Calculated properties

According to GFN1-xTB (tight binding), GeC (space group P-6m2) has a lowest zone-center optical phonon frequency (negative if imaginary) of 93.71 cm⁻¹.

According to GGA-PBEsol, CaYPtGa (space group Amm2) has a lowest zone-center optical phonon frequency (negative if imaginary) of 90.40 cm⁻¹, an electron-phonon coupling constant λ of 0.538 and a mean free path of electrons at 300 K of 3.245 nm.

According to GGA-PBEsol, Cu2GaAlO4 (space group Pnnm) has a lowest zone-center optical phonon frequency (negative if imaginary) of 61.22 cm⁻¹, an orientationally averaged electronic relative permittivity εr,∞ of 5.871 and a mean long-wavelength refractive index of 2.423.

According to GGA-PBEsol, Ti3GeN2 (space group P63/mmc, hexagonal) has a lowest zone-center optical phonon frequency (negative if imaginary) of 85.14 cm⁻¹, a phonon-limited basal-plane resistivity at 300 K of 34.70 μΩ cm, a phonon-limited resistivity along the c axis at 300 K of 41.47 μΩ cm, an electron-phonon coupling constant λ of 0.464 and a mean free path of electrons at 300 K of 4.332 nm.

At the MACE-MPA-0 (machine-learned potential) level, Pb3Ge2HgTe6 (space group C2/m, monoclinic) shows a lowest zone-center optical phonon frequency (negative if imaginary) of -31.56 cm⁻¹.

According to DFT-LDA, yttrium disilicide (YSi2) (space group P6/mmm, hexagonal) has a lowest zone-center optical phonon frequency (negative if imaginary) of 138.3 cm⁻¹.

According to PET-OMat-S+D3(BJ) (machine-learned potential), ceria (CeO2) (space group Fm-3m) (+0.5% biaxial strain in the (111) plane) has a lowest zone-center optical phonon frequency (negative if imaginary) of 269.9 cm⁻¹, a directionally averaged lattice thermal conductivity κL at 300 K of 13.75 W/m-K, a κ_lat ⊥ c at 300 K of 13.42 W/m-K, a c-axis phonon thermal conductivity κph at T = 300 K of 14.41 W/m-K and an average lattice thermal conductivity of the isotopically pure crystal at 300 K of 13.77 W/m-K. In experiments on unstrained CeO2 (Fm-3m), the thermal conductivity is 14.1 W/(m K) (polycrystal, 95% dense, 295 K), the thermal conductivity is 11.5 W/(m K) (ceramic, 311 K, not fully dense, bulk density 6.20 g/cm3, high vacuum apparatus) and the thermal conductivity is 10.8 W/(m K) (300 K).

At the r2SCAN meta-GGA level, Na2HgBr2I2 (space group P1, triclinic) shows a lowest zone-center optical phonon frequency (negative if imaginary) of 25.31 cm⁻¹.